Formula  Space group  Case  expt.  Method  Remark  Result
Ba2Au3Ga  Pmm2  -  -  r²SCAN+SOC  -  E_form -0.75 eV per atom
ZnGa2SeS3  Cm  -  -  DFT-PBEsol  without LO-TO splitting  top zone-centre optical mode 349 cm^-1
Fe2Ga2S5  P-3m1  +2.4% uniaxial strain along [11-20]  -  rMS-RPBEl  not the ground state  net magnetic moment μ 0.87 μ_B/atom
SrScIn  P4/nmm  -  -  vdW-DF-cx  doubtful: it includes the strain energy of another functional's geometry  E_form -0.34 eV per atom
Y6AlGaN2  Fm-3m  -  -  r²SCAN+rVV10  -  average volume per atom 21.3 Å³/atom
ordered Sn0.3Si0.7  I-4m2  at 1 GPa  -  PET-OMAD-S (machine-learned potential)  -  average volume per atom 23.4 Å³/atom
Fr2K4I4BrCl  Cm  -  -  DFT (r2SCAN)  -  electron band mass 0.37 m0
HfZrSe2Te2  P-3m1  -  -  r²SCAN+D3(BJ)  -  lowest optical phonon frequency at Γ (imaginary shown as negative) 22.85 cm^-1
BaCN2  R-3m  -  -  hybrid DFT (HSE06)  -  theoretical lowest direct band-gap energy E_dir 5.090 eV
VTi3C4  I4/mmm  -  -  DFT (LDA)  -  average volume per atom 9.4 Å³/atom
MgMoN2  P63/mmc  -1% uniaxial strain along [0001]  unstrained MgMoN2 (P63/mmc): a = 2.924 Å (powder XRD)  DFT (r2SCAN)  -  a 2.913 angstrom; lattice parameter c 10.42 angstrom; volumetric mass density 6.430 g/cm³; mean nearest-neighbour (NN) spacing 2.121 angstrom; shortest center-to-vertex distance in the N coordination polyhedron 2.115 angstrom; longest N–neighbour distance in the first coordination sphere 2.140 angstrom
Pb3Si2C3  Fmm2  -  -  DFT-PBEsol  -  E_form 0.79 eV per atom